First-principles data

| compound | symmetry | system | measured | method | remark | result |
|---|---|---|---|---|---|---|
| LaLuGeI<sub>2</sub> | - | two-dimensional (2D) nanosheet, +2.4% biaxial strain in its plane | - | PBEsol | - | electron band mass 0.26 m_e |
| MgIn2TiS6 | R3 | - | - | PET-OMat-S (machine-learned potential) | - | C<sub>44</sub> 20.05 GPa |
| Zn5Sb | R32 | - | - | PBE | - | density ρ 6.264 g cm⁻³; average nearest-neighbor distance ⟨d<sub>NN</sub>⟩ 2.668 Å; lattice parameter a 4.487 Å; unit cell dimension c 20.46 Å; mean Sb-site bond distance (CN = 6) 2.822 Å |
| Ta2NbMoP4 | P3m1 | - | - | PET-OMat-S (machine-learned potential) | - | B<sub>0</sub> 195 GPa |
| WMoO<sub>6</sub> | P2<sub>1</sub> | +1.5% uniaxial strain along [100] | - | PBEsol | - | uniaxial stress σ (positive in tension) 1.456 GPa |
| Zr<sub>2</sub>GeSiTe<sub>8</sub> | Pmmm | - | - | r2SCAN+rVV10 | - | density of states N(E) averaged over approximately E<sub>F</sub> ± 0.4 eV 0.537 states/eV per atom |
| TaVMoO<sub>8</sub> | Cm | at 7.5 GPa | - | PBEsol | - | orientationally averaged effective hole mass (harmonic average) 2.102 m_e |
| GeZr4O10 | I4/mmm | at 8 GPa | - | r2SCAN+rVV10 | - | atomic volume 10.3 Å³/atom |
| LaZnPO | P4/nmm | +0.5% biaxial strain in the (100) plane | - | PBE | - | orientationally averaged effective hole mass (harmonic average) 0.418 m_e; elastic strain energy 0.380 meV/atom; average in-plane normal stress (+ tensile, − compressive) 0.762 GPa |
| CdZnS<sub>2</sub> | P3m1 | +1% uniaxial strain along [0001] | - | PBE | - | calculated E<sub>gap</sub> 1.40 eV |
| YSc<sub>2</sub>In<sub>2</sub>N<sub>5</sub> | R-3m | -0.8% biaxial strain in the (0001) plane | - | PBEsol | - | ε<sub>zz</sub> (z normal to the (0001) plane) 0.431 % |
| Mo<sub>4</sub>Se<sub>5</sub>Te<sub>3</sub> | P3m1 | - | - | PBE+D3(BJ) | - | orientationally averaged effective hole mass (harmonic average) 1.195 m_e |
| BaPbSO<sub>6</sub> | F-43m | - | - | PBE | - | density of states N(E) averaged over approximately E<sub>F</sub> ± 0.2 eV 1.321 states/eV per atom; shear modulus (VRH average) 26.16 GPa; polycrystalline Young's modulus (Hill) 71.14 GPa; C<sub>11</sub> 150.7 GPa; C<sub>12</sub> 51.23 GPa; C<sub>44</sub> 16.51 GPa |
| pyrophanite (MnTiO<sub>3</sub>) | - | - | volume 10.89 Å³/atom (diffraction) | rigid-ion Morse (force field) | - | atomic volume 11.2 Å³/atom |
| InAlP<sub>2</sub> | R3m | +2.4% uniaxial strain along [11-20] | Al0.5In0.5P (alloy, F-43m): smallest direct gap 2.61 eV (film, 6e+17 carriers per cm³, p-type cladding layer in laser structure, photoreflectance) | r2SCAN+rVV10 | - | calculated lowest direct bandgap 1.810 eV |
| SnGe2SiO8 | Immm | - | - | rigid-ion Morse (force field) | - | B<sub>0</sub> 259 GPa |
| EuNi<sub>3</sub>Ge<sub>2</sub> | P6/mmm | - | - | PBE+U | - | heat of formation -0.40 eV atom⁻¹ |
| cubic SrTiO<sub>3</sub> | - | +1.5% biaxial strain in the (111) plane, other dimensions held | - | PBEsol | - | average nearest-neighbor distance ⟨d<sub>NN</sub>⟩ 2.128 Å; smallest first-neighbour distance of strontium 2.769 Å; distance from Sr to its farthest first-shell neighbor 2.796 Å |
| Hf<sub>6</sub>AlSiC<sub>4</sub> | P-6m2 | - | - | WC | - | atomic volume 14.7 Å³/atom |
| Pd<sub>2</sub>GeSi | P4/mmm | - | - | SevenNet-l3i5 (machine-learned potential) | doubtful: it relaxed to a cell whose proportions differ from the given one's by over 8% | atomic volume 15.3 Å³/atom |
| Ga2AlP2Sb | Cm | - | - | PBE | - | electron band mass 0.22 m_e |
| Hf<sub>2</sub>WC<sub>3</sub> | I4/mmm | - | - | PBEsol | - | B<sub>0</sub> 291 GPa |
| InAlN<sub>2</sub> | Pmn2<sub>1</sub> | -3% biaxial strain in the (001) plane | - | PBE | - | atomic volume 12.6 Å³/atom |
| CsKCl2 | R-3m | - | - | r²SCAN | - | atomic volume 36.6 Å³/atom |
| CaMgAsI | Pmm2 | - | - | LDA | doubtful | orientationally averaged effective hole mass (harmonic average) 1.892 m_e |
| Ta<sub>3</sub>Nb<sub>3</sub>Si<sub>4</sub> | Amm2 | - | - | PET-OMat-S (machine-learned potential) | - | atomic volume 16.0 Å³/atom |
| Zn7SeSTe5 | Cm, no. 8 | - | - | PET-MAD-S 1.6 (machine-learned potential) | - | shear modulus (VRH average) 26.35 GPa; polycrystalline Young's modulus (Hill) 67.43 GPa; Voigt-Reuss-Hill Poisson ratio ν<sub>VRH</sub> 0.280; polycrystalline longitudinal elastic wave velocity v<sub>l</sub> 3.973 km/s; polycrystalline shear wave velocity 2.197 km/s; elastic Debye temperature θ<sub>D</sub> 245.3 K |
| GeSi4C5 | R3m | +3% biaxial strain in the (0001) plane, other dimensions held | - | LDA | - | calculated E<sub>gap</sub> 1.70 eV |
| Al<sub>3</sub>SbAs<sub>2</sub> | I-4m2 | - | - | PET-OMat-S (machine-learned potential) | without LO-TO splitting | highest phonon wavenumber at q = 0 (without LO–TO splitting) 360 1/cm |
| PtPd<sub>2</sub>Ni<sub>3</sub>Si<sub>3</sub> | Pm | -1% biaxial strain in the (001) plane | - | PBEsol | - | density of states N(E) averaged over approximately E<sub>F</sub> ± 0.2 eV 0.230 states/eV per atom |
| NiAs-type MoN | P6<sub>3</sub>/mmc | - | MoN (P63mc): volume 10.01 Å³/atom (diffraction) | PBEsol | - | atomic volume 9.8 Å³/atom |
| GeZrBi<sub>2</sub>Br<sub>2</sub> | - | two-dimensional (2D) nanosheet, on the lattice of HfZrBi2Br2 | - | vdW-DF-cx | - | calculated E<sub>gap</sub> 0.00 eV |